Calculations on Heusler NbCo$_{2}$Al (pressure: 4 GPa) with PBEsol+SOC yield a density of states within about 0.2 eV of the Fermi energy of 0.412 states/eV per atom, a largest local magnetic moment (spin contribution) of 0.978 μ_B and a magnitude of the largest atomic orbital magnetic moment of 0.034 μ_B. In experiments on NbCo2Al (Fm-3m) at ambient pressure, the ordered moment is 0.67 μB (for Co).
Calculations on Sc$_{3}$Fe$_{2}$RuSi$_{3}$ (Amm2, no. 38) (-3.6% equibiaxial strain in (001)) with GGA-PBEsol yield a unit-cell edge length a of 3.261 Å, a lattice parameter b of 11.03 Å, a unit-cell edge length c of 6.917 Å, a density of 5.763 g/cm3, a ⟨d$_{NN}$⟩ of 2.433 Å and a minimum first-shell coordination distance d$_{min}$ of Sc of 2.594 Å.
Calculations on a 2D sheet of W$_{3}$ZrS$_{7}$Se with SCAN yield a density of states within about 0.2 eV of the Fermi energy of 0.433 states/eV per atom.
With r2SCAN+rVV10, we obtain for Sr$_{4}$AuAg$_{3}$ (Pmm2, no. 25) an E$_{f}$ of -0.4 eV atom⁻¹.
Calculations on rock-salt gallium telluride (pressure: 2 GPa) with DFT-LDA yield a density of states within about 0.2 eV of the Fermi energy of 0.359 states/eV per atom and a Fermi-surface average of v$_{F}$ of 12.56 10⁵ m/s.
With r²SCAN, we obtain for double perovskite strontium aluminum tantalate (Fm-3m, no. 225) (+2% [110] uniaxial strain, lateral dimensions fixed) a median optical transition energy E$_{med}$ of 9.559 eV, a strain energy E$_{s}$ of 4.726 meV per atom and a uniaxial stress (tension positive) of 6.675 GPa.
Calculations on MgPt$_{4}$Zn$_{3}$ (I4/mmm, no. 139) with SCAN yield a density of states within about 0.2 eV of the Fermi energy of 0.213 states/eV per atom.
Calculations on Mg$_{2}$AsP$_{7}$ (P1, no. 1) with HSE yield a unit-cell edge length a of 5.127 Å, a lattice parameter b of 5.194 Å, a unit-cell edge length c of 7.588 Å, a density of 2.828 g/cm3, a ⟨d$_{NN}$⟩ of 2.274 Å and a minimum first-shell coordination distance d$_{min}$ of Mg of 2.594 Å.
With r²SCAN, we obtain for FeSi-type chromium monosilicide (under biaxial strain of +3% in the (110) plane, other dimensions fixed) (remark: doubtful) a strain energy E$_{s}$ of 33.19 meV per atom.
Calculations on Cs$_{4}$Au$_{2}$PBi (Amm2, no. 38) with GGA-PBEsol (remark: doubtful: two programs disagree under PBEsol) yield an electron effective mass m* of 0.47 m_0.
With MACE-MPA-0 (machine-learned potential), we obtain for Cu$_{2}$BiMnSe$_{4}$ (I-42m, no. 121) a bulk modulus B$_{0}$ of 44 GPa.
Calculations on CoLi$_{7}$ (Fm-3m, no. 225) with PET-OMat-S (machine-learned potential) (remark: not the ground state) yield a softest optical mode frequency at q = 0 (negative if unstable) of 92.60 cm^-1.
Calculations on Ca10N4SeS3 (P1) with GGA-PBEsol yield an electron effective mass m* of 0.33 m_0.
Calculations on AgZn$_{5}$Ga$_{4}$ (R-3m, no. 166) with GGA-PBEsol yield an E$_{f}$ of 0.0 eV atom⁻¹.
Calculations on Zn$_{4}$Sn$_{3}$SiP$_{8}$ (C2, no. 5) (+1.2% equibiaxial strain in (001)) with HSE12s yield a theoretical direct band gap of 1.958 eV.
Calculations on In2AlSb3 (Imm2) with GGA-PBEsol (remark: without LO-TO splitting) yield a highest Γ-point phonon frequency of 300 cm^-1.
Calculations on LuF3 (Pm-3m) with WC yield a mean atomic volume of 19 Å3/atom.
With DSH, we obtain for PdSiSe$_{3}$ (C2/m, no. 12) (+2% axial strain in the [100] direction) a theoretical band gap E$_{g}$ of 2.2 eV.
With TASK, we obtain for CsPo (Pbam) (+2% biaxial strain in the (001) plane) an electron effective mass m* of 1.29 m_0.
Calculations on HfTi$_{4}$C$_{4}$P (I4/mmm, no. 139) (cell parameters taken from HfZr$_{4}$C$_{4}$P) with r²SCAN yield a theoretical band gap E$_{g}$ of 0.0 eV.
Calculations on Cs$_{2}$KGaF$_{6}$ (Fm-3m, no. 225) with r²SCAN yield a Hill-averaged Poisson ratio of 0.274, a longitudinal sound speed in the polycrystalline material of 3.851 km s⁻¹, a transverse wave speed c$_{T}$ in a polycrystalline solid of 2.149 km s⁻¹ and a Debye temperature from elastic wave velocities of 271.4 K.
Calculations on Sn$_{4}$Pb$_{2}$S$_{3}$Te$_{3}$ (P2/m, no. 10) with DFT-LDA (remark: doubtful: it includes the strain energy of another functional's geometry) yield an E$_{f}$ of -0.3 eV atom⁻¹.
Calculations on CoTi$_{2}$S$_{4}$ (C2/m, no. 12) with BEEF-vdW yield a mean atomic volume of 16 Å3/atom.
Calculations on Fe$_{2}$NiSn (P4/mmm, no. 123) (cell parameters taken from Ir$_{2}$NiSn) with HISS (remark: without LO-TO splitting) yield a highest Γ-point phonon frequency of 270 cm^-1.